We ran DFT-PBE on FeCoPdNi (P4mm) (remark: doubtful) and found that its average v_F is 2.545 10⁵ m/s.

We ran DFT-r2SCAN on RhCd2 (P4/mmm) and found that its D(E) averaged from about 0.2 eV below to about 0.2 eV above E_F is 0.329 states/eV per atom and its average v_F is 7.973 10⁵ m/s.

We ran DFT-PBE on Sc2PbSi (Pmn2_1) and found that its calculated density is 6.120 g cm⁻³, its average nearest-neighbor distance ⟨d_NN⟩ is 2.783 Å, its lattice constant a is 3.869 Å, its cell parameter along the b axis is 7.915 Å, its cell length c is 5.763 Å and its d_avg (Sc site to first-shell neighbours) is 2.879 Å.

We ran DFT-PBE on HfZrN (Cmmm) (remark: without LO-TO splitting) and found that its ω_max(Γ) is 544 cm⁻¹.

When Mo3Ru3P2 (Pm) is calculated with DFT-PBEsol, the lattice constant a is 5.056 Å, the cell parameter along the b axis is 2.961 Å, the cell length c is 7.499 Å, the calculated density is 9.658 g cm⁻³, the average nearest-neighbor distance ⟨d_NN⟩ is 2.427 Å and the β (conventional cell) is 90.56 deg.

We ran DFT (LDA) on W4SSe7 (Pm) (+1.2% shear deformation between [010] and [001]) and found that its hole effective mass (harmonic mean over directions) is 0.824 m_e.

When Hf2ZrS6 (C2/m) (-4.5% biaxial strain in the (001) plane) is calculated with r2SCAN+D3(BJ)-ATM, the E_strain is 30.97 meV/atom and the mean biaxial stress (tension positive) is -4.980 GPa.

When a sheet of MoS2 (+1.5% uniaxial strain in its plane, at right angles to a shortest lattice vector, other dimensions held) is calculated with SCAN, the VBM depth below vacuum is 6.1 eV.

When TaNbO5 (Pm) is calculated with GW (G₀W₀@PBE), the computed lowest direct bandgap is 3.811 eV.

We ran DFT-PBE on In2GaAl2P5 (Cm) and found that its hole effective mass (harmonic mean over directions) is 0.249 m_e.

When CeLi2P2 (P4/nmm) is calculated with MACE-MPA-0 (machine-learned potential) (remark: without LO-TO splitting), the ω_max(Γ) is 530 cm⁻¹.

When bismuth-I is calculated with DFT-PBEsol, the volume per atom is 34 Å³ per atom. When it is measured, the volume is 35.39 Å³/atom (diffraction).

When MoRu9 (P-6m2) (-1.5% (0001) biaxial strain) is calculated with GFN1-xTB (tight binding), the E_strain is 9.046 meV/atom and the mean biaxial stress (tension positive) is -7.146 GPa.

We ran DFT-PBEsol on β-quartz silicon dioxide ([11-20] axis strained uniaxially by +1%) and found that its volume per atom is 14 Å³ per atom. Experiment gives unstrained SiO2 (P6222) a volume of 13.23 Å³/atom (diffraction).

We ran DFT-PBEsol on Co4GeSi3 (R3) and found that its volume per atom is 11 Å³ per atom.

When Hf2CN (R-3m) ((0001) in-plane biaxial strain of +1%, no out-of-plane cell relaxation) is calculated with MACE-MPA-0 (machine-learned potential), the E_strain is 5.020 meV/atom and the mean biaxial stress (tension positive) is 6.571 GPa.

When cubic perovskite thallium manganese fluoride (+2.25% strain along the [001] axis, no transverse cell relaxation) is calculated with DFT-PBE (remark: doubtful), the conduction-band effective mass is 0.51 m_e.

We ran DFT-PBEsol on ZrTi3O8 (Pm) ([100] axis strained uniaxially by +2%) and found that its volume per atom is 18 Å³ per atom.

We ran WC on HfMoN2 (P-3m1) (remark: doubtful) and found that its D(E) averaged from about 0.2 eV below to about 0.2 eV above E_F is 0.265 states/eV per atom and its average v_F is 3.610 10⁵ m/s.

When a sheet of ZrSSe is calculated with DFT-r2SCAN (remark: without LO-TO splitting), the ω_max(Γ) is 322 cm⁻¹.

We ran DFT-PBEsol on half-Heusler HoAuSn (+1% (001) biaxial strain) and found that its calculated density is 10.64 g cm⁻³, its average nearest-neighbor distance ⟨d_NN⟩ is 2.899 Å, its shortest bond length from Sn to its first coordination sphere is 2.899 Å, its distance from Sn to its farthest first-shell neighbor is 2.899 Å and its strain perpendicular to the (001) plane is -0.901 %.

We ran DFT-PBEsol on β-trilithium phosphate (at 3 GPa) and found that its computed band gap E_g is 6.2 eV. Experiment gives Li3PO4 (Pnma) at ambient pressure an optical gap of 8.37 eV (single crystal, 78 K, optical absorption edge at K = 100 cm-1).

We ran DFT (LDA) on Ag4HfSe2S2 (P-421m) and found that its volume per atom is 23 Å³ per atom.

When Si2GeO6 (C222) (+0.8% biaxial strain in the (001) plane) is calculated with BLYP (remark: doubtful), the hole effective mass (harmonic mean over directions) is 2.774 m_e.